At the HSE06 level, hexagonal Zr3C2Si [P6_3/mmc, #194] (remark: without LO-TO splitting) shows a maximum zone-center phonon frequency (no LO-TO splitting) of 624 cm^-1. At the PET-MAD-S 1.6 (machine-learned potential) level, orthorhombic InGaAlP3 [Cmc2_1, #36] (remark: without LO-TO splitting) shows a maximum zone-center phonon frequency (no LO-TO splitting) of 437 cm^-1. According to rVV10, VPtS3Te [P3m1] (on the lattice of SnPtS3Te) (remark: without LO-TO splitting) has a maximum zone-center phonon frequency (no LO-TO splitting) of 301 cm^-1. According to HSE06+D3, hexagonal AuCN [P6mm, #183] (remark: without LO-TO splitting) has a maximum zone-center phonon frequency (no LO-TO splitting) of 2362 cm^-1. In the lab, it shows a highest zone-centre phonon of 2236 cm⁻¹ (powder, infrared spectroscopy).